Calculated properties

Formula & Symmetry & Case & observed & Method & Calculated band gap [eV] \\
\hline
MgPt2In & - & (100) film, about 8 Å thick ({110} on the underlying tetragonal axes), with Al for the outermost In & - & vdW-DF2 & 0.0 \\
ScBr$_2$I & C2/m, no. 12 & - & - & HSE06+D3 & 3.7 \\
SnGe3Se3Te & Cm & (010) surface, 8.1 Å film & - & r²SCAN & 1.0 \\
ordered GeS$_{0.5}$Se$_{0.5}$ & Pmc2$_1$, no. 26 & nanosheet, 2 monolayers & bulk GeS0.5Se0.5 (alloy, Pnma): band gap 1.28 eV (optical absorption) & PBE0@PBE & 2.1 \\
LaZn$_3$Al(100) & I4mm, no. 107 & 6.5 Å thin film & - & r²SCAN & 0.0 \\
Co2NiAl & I-4m2 & (100) surface, 7.3 Å film & - & GGA-PBEsol & 0.0 \\
AlBN2 & Pc & (010) surface, 11.3 Å film & - & HSE & 4.1 \\
CsNiBr$_3$ & P6$_3$/mmc, no. 194 & - & - & HISS & 4.2 \\